Simulation summary

crystal; space group; case; theory; remark; calculated band gap [eV]; expt.
VPd7; I4/mmm, No. 139; -; DFT-HSE06; -; 0.0; -
Sb2S2Te; R-3m; +1.5% biaxial strain in the (0001) plane; PBEsol+D3; -; 0.3; -
Zn2SiO4; I-42m, No. 121; +1% uniaxial strain along [001], other dimensions held; PBE0; -; 5.3; unstrained Zn2SiO4 (willemite, R-3): band gap 5.4 eV
Rb2AuCuSe2; C2/m; +2% uniaxial strain along [100]; DD-r2SCANH; -; 3.1; -
Si2Cl; R-3m; -; DD-r2SCANH; -; 2.0; -
CsRbK2Cd4As4; C2/m; -1.2% uniaxial strain along [001]; DFT-PBEsol; -; 0.0; -
La2Zn2PSbO2; P4mm, No. 99; +3% uniaxial strain along [100]; sX-LDA; -; 0.4; -
ordered NaAl0.5Ga0.5S1.5Te0.5; P1, No. 1; -; DFT-HSE06; -; 3.8; -
Ca2InSbO6; C2/m, No. 12; +1.6% biaxial strain in the (100) plane, other dimensions held; optPBE-vdW; -; 1.7; unstrained Ca2InSbO6 (P21/c): band gap 4.5 eV (powder, diffuse reflectance)
chalcopyrite ZnSiAs2; -; -; DFT-HSE06; -; 1.8; band gap 1.74 eV (chalcopyrite, 298 K, pseudodirect)
Sc4CS2; Cmmm, No. 65; -; DFT-HSE06; -; 0.0; -
ordered Ba0.5Ca0.5Ge2O5; P1, No. 1; -; HISS; -; 5.3; -
TaVTi4Ga2; I4/mmm; +2% biaxial strain in the (001) plane; DFT-HSE06; -; 0.0; -
RbMgAuSe2; Cmme, No. 67; -; evGW0@r2SCAN; -; 3.4; -
Ra4SrO5; I4/m, No. 87; on the lattice of Ba4SrO5; DFT-HSE06; -; 3.1; -
Cu2In2SO3; Cm, No. 8; -; DD-r2SCANH; doubtful: the cells may differ in a second way, such as a distortion that only some of them made, so their differences needn't come from the stated change; 1.5; -